Crystal & Space group & System & experiment & Method & Remark & Result \\
\hline
ZnSiN₂ & P3m1, #156 & (11-20) biaxial strain, ε = +1% & - & HSE06@PBE & - & calculated energy gap 1.94 eV \\
Ca₃Hg₂ & P4/mbm, #127 & (110) biaxial strain, ε = +1.5% & - & PBE+D3(BJ) & - & D(E) averaged from about 0.2 eV below to about 0.2 eV above EF 0.775 states/eV per atom \\
ordered W₀.₅Mo₀.₅GeSi & P4mm, #99 & - & - & PBE & - & bulk resistivity × MFP, c direction 37.10 10⁻¹⁶ Ω m² \\
ordered Ba₀.₅Sr₀.₅HfO₃ & P4/mmm, #123 & - & - & HSE06@PBE & - & calculated direct band gap 5.692 eV \\
Li₂CoCl₄ & Cmmm, #65 & ε = +1.6% along [100], all other strain components zero & Li2CoCl4 (Cmmm): ordered moment = 2.19 μB (for Co, in a crystal that orders only below 7 K, at 3.5 K, by neutron diffraction, on a powder) & PBEsol & - & largest on-site spin moment 2.476 Bohr magnetons; strain energy Es 0.430 meV atom⁻¹; uniaxial normal stress (compression negative) 0.630 GPa \\
GeScSbTe₄ & - & 2D slab & - & PBEsol & - & ⟨dNN⟩ 2.866 Å; thickness between the outermost atoms 11.06 Å; unit-cell edge length a 4.086 Å; average distance from the Sc site to its 6 nearest neighbors 2.912 Å \\
NiFe & Pm-3m, #221 & - & - & PBEsol & without LO-TO splitting & highest optical phonon frequency at Γ 214 cm^-1 \\
Ga3P2As & P3m1 & +1.5% uniaxial strain along [0001] & - & GFN1-xTB (tight binding) & - & strain energy Es 1.758 meV atom⁻¹; uniaxial normal stress (compression negative) 1.643 GPa \\
HfPtSi & F-43m, #216 & under uniaxial strain of +1% in the [001] direction & - & HSE06@PBE & - & calculated direct band gap 2.658 eV \\
GeSi₂ & P-3m1, #164 & - & - & HSE06 & - & calculated energy gap 0.94 eV \\
InAlGaP₃ & Cm, #8 & - & - & PBE & - & crystal density 3.728 g/cm³; ⟨dNN⟩ 2.411 Å; unit-cell edge length a 14.80 Å; length of lattice vector b 3.987 Å; lattice constant c 9.552 Å; lattice angle β of the conventional cell 105.8 deg \\
tetragonal ZrOS & P4/nmm & - & - & HSE06@PBE & - & calculated energy gap 1.77 eV \\